{"formula": "orthorhombic AlGaMgO₄", "sg": "No. 74", "case": "neutral Ga vacancy (VGa), calculated in a cell of 28 atoms", "xc": "DFT (PBE)", "mean outward shift of the defect site's first shell of neighbours [Å]": 0.168, "largest shift of a host atom [Å]": 0.190}
{"formula": "triclinic Mo₂VTiO₈", "sg": "No. 2", "xc": "r2SCAN+rVV10", "net magnetic moment [μB/atom]": 0.37}
{"formula": "SnGeTe2", "sg": "Cm", "case": "(010) surface, 6.4 Å film", "xc": "HSE06 hybrid DFT", "electron affinity [eV]": 4.10}
{"formula": "α-ThSi2-type lanthanum disilicide(1 0 0) slab", "sg": "No. 141", "case": "6.4 Å slab", "xc": "DFT (PBEsol)", "mean distance to the nearest neighbour [Å]": 2.584, "distance between the film's outermost nuclei [Å]": 4.335, "shortest distance between two atoms [Å]": 2.338}
{"formula": "cubic Mg₇CaSi₄", "sg": "No. 215", "xc": "DFT (PBE)", "volume [Å³/atom]": 22.5}
{"formula": "InGaAlN3", "sg": "P21", "case": "(001) surface, 14.7 Å film", "xc": "PBE+D3", "remark": "doubtful: it includes the strain energy of another functional's geometry", "surface energy [J/m2]": 2.29}
{"formula": "cubic Si₄GeC₃", "sg": "No. 215", "xc": "PET-OMat-S (machine-learned potential)", "volume [Å³/atom]": 12.9}
{"formula": "Cd2Sn2AsP3", "sg": "C2", "xc": "r2SCAN+D3(BJ)", "mean electron effective mass [m_e]": 0.05}
{"formula": "monoclinic Al₄Ni₃(1 1 0) slab", "sg": "No. 12", "case": "7.2 Å slab", "xc": "rev-vdW-DF2", "work function [eV]": 4.27}
{"formula": "cubic AgLiTe(1 1 0) slab", "sg": "No. 216", "case": "11.5 Å slab", "xc": "DFT (PBE)", "ionization energy [eV]": 4.29}
{"formula": "MgTa2O6", "sg": "P42/mnm", "xc": "DFT-LDA", "calculated band gap [eV]": 2.81, "experiment": "optical gap 4.28 eV (at an unstated temperature, from the absorption edge in transmission, on a single crystal)"}
{"formula": "tetragonal ZnBaAsF", "sg": "No. 129", "case": "neutral Zn vacancy (VZn), 32-atom host supercell, chemical potentials taken from the elemental phases", "xc": "DFT (PBEsol)", "formation energy [eV]": 1.75}